First-principles data

Crystal & Space group & Case & Theory & Remark & Result & experimental value \\
\hline
monoclinic BaHg₂Si₂Se₇ & Pc & biaxially strained by +3% in the (001) plane, cell otherwise fixed & HSE06@PBE & - & computed band gap 1.9 eV & - \\
Cu2CoSiS4 & I-42m & at 2.5 GPa & PBEsol & - & net spin moment 0.0 μ_B/atom & - \\
NaO & P-62m & -2.4% biaxial strain in the (11-20) plane & PBE0@PBE & - & computed band gap 4.7 eV & - \\
SbTe & P-3m1 & - & PET-OMAD-S (machine-learned potential) & - & formation enthalpy -0.1 eV/atom & - \\
orthorhombic WVN₂ & Pmm2 & - & r2SCAN & - & mean atomic volume 9 Å³ per atom & - \\
TiO₂-II & - & biaxially strained by +1% in the (010) plane, cell otherwise fixed & PBEsol & - & computed band gap 2.5 eV & TiO2 (Pbcn): optical gap 3.18 eV (nanostructure, roughly, taken as an indirect gap, at an unstated temperature, by EELS and diffuse reflectance, on a nanocrystalline powder) \\
trigonal MgCd₂Se₃ & P3m1 & P3m1 site ordering, fraction of unlike pairs = 17% & PBE & - & theoretical density 4.662 g/cm³; mean nearest-neighbor separation 2.644 Å; lattice constant a 4.345 Å; lattice constant c 21.18 Å & - \\
rhombohedral MgCdGe₂O₆ & R3 & - & r2SCAN & doubtful: it includes the strain energy of another functional's geometry & formation enthalpy -2.0 eV/atom & - \\
rhombohedral Li₂CdZnP₂ & R3m & under biaxial strain of -1% in the (0001) plane & PBEsol & - & lattice constant a 4.103 Å; lattice constant c 20.45 Å; theoretical density 4.238 g/cm³; mean nearest-neighbor separation 2.484 Å; shortest bond length from P to its first coordination sphere 2.439 Å; longest center-to-vertex distance in the P coordination polyhedron 2.692 Å & - \\
orthorhombic SnSi₃C₂Ge₂ & Pmm2 & - & r2SCAN & - & N(E) within ~0.2 eV of EF 0.205 states/eV per atom & - \\
trigonal CaMg₂PBi & P3m1 & - & PBEsol & - & formation enthalpy -0.7 eV/atom & - \\
CuSbF4 & Cmmm & at 4 GPa & PW91 & - & mean atomic volume 14 Å³ per atom & - \\
HfZrSeS₃O₂ & - & two-dimensional structure, -2% in-plane biaxial strain & LDA & - & average electron effective mass 0.74 m₀ & - \\
orthorhombic BC₂N & P222₁ & biaxially strained by -2.4% in the (010) plane, cell otherwise fixed & r2SCAN & - & mean electronic dielectric constant ε∞ 5.415 & - \\
trigonal HgZnSeTe & P3m1 & - & PET-MAD-S 1.6 (machine-learned potential) & - & bulk modulus B 47 GPa & - \\
In₄TeSeS₂ & - & two-dimensional structure & r2SCAN & doubtful & E_vac − E_VBM 5.9 eV & - \\
W₂Se₃Te & - & two-dimensional structure & PBEsol & doubtful & electron affinity (EA) 3.7 eV & - \\
PbSi3CGe3 & Pmm2 & +2% biaxial strain in the (100) plane & PET-OMAD-S (machine-learned potential) & - & mean atomic volume 20 Å³ per atom & - \\
monoclinic Li₂MnS₂O₈ & - & - & PBE+U & - & formation enthalpy -2.2 eV/atom & - \\
hexagonal Be₂LuN₂Cl & P6̄m2 & - & PBEsol & - & average electron effective mass 0.88 m₀ & - \\
cubic Nb₃As & Pm3̄n & - & LDA & doubtful & N(E) within ~0.2 eV of EF 0.456 states/eV per atom & - \\
orthorhombic Pb₂BiTaO₆ & Amm2 & - & MACE-MPA-0 (machine-learned potential) & - & mean atomic volume 18 Å³ per atom & - \\
monoclinic CoPtNi₂Si₄ & Pm & uniaxial strain ε = +1% along [001] & GFN1-xTB (tight binding) & doubtful: it relaxed to a cell whose proportions differ from the given one's by over 8% & mean atomic volume 14 Å³ per atom & - \\
monoclinic MgCu₇O₈ & Pm & - & MACE-MPA-0 (machine-learned potential) & - & bulk modulus B 117 GPa & - \\
orthorhombic MgZn₃F₈ & Immm & - & PBE & - & formation enthalpy -2.6 eV/atom & - \\
antiperovskite Mn₃GaC & - & - & PBE & - & net spin moment 0.8 μ_B/atom & saturation moment per atom 0.852 μB (cubic perovskite, ferromagnetic cubic phase) \\
gray tin (Sn) & - & uniaxial strain ε = +1.6% along [001] & r2SCAN & - & mean atomic volume 36 Å³ per atom & unstrained Sn (Fd-3m): volume 34.19 Å³/atom (diffraction) \\
orthorhombic MgCr₂O₄ & Cmc2₁ & uniaxial strain ε = +0.5% along [001] & PBE & - & longest center-to-vertex distance in the O coordination polyhedron 2.271 Å; ⟨ε⊥⟩ -0.116 % & - \\
rhombohedral HfZrSe₄ & R3̄m & under biaxial strain of +1% in the (0001) plane & r2SCAN & - & mean atomic volume 22 Å³ per atom & - \\
double perovskite Sr₂NiWO₆ & I4/m & - & PBE+U & - & mean atomic volume 13 Å³ per atom & volume 12.22 Å³/atom (diffraction) \\
tetragonal KLaCr₂O₆ & P4/mmm & pressure: 4 GPa & PBE & - & lattice constant a 3.853 Å; lattice constant c 7.518 Å; theoretical density 5.625 g/cm³; mean nearest-neighbor separation 2.045 Å; shortest bond length from O to its first coordination sphere 1.812 Å; longest center-to-vertex distance in the O coordination polyhedron 1.947 Å & - \\
orthorhombic Fe₂PtPd & Pmmm & - & PBEsol & - & N(E) within ~0.2 eV of EF 0.643 states/eV per atom; average vF 4.472 10⁵ m/s; spin polarization ratio near the Fermi energy -46.92 %; maximum atom-resolved spin moment 2.941 μB & - \\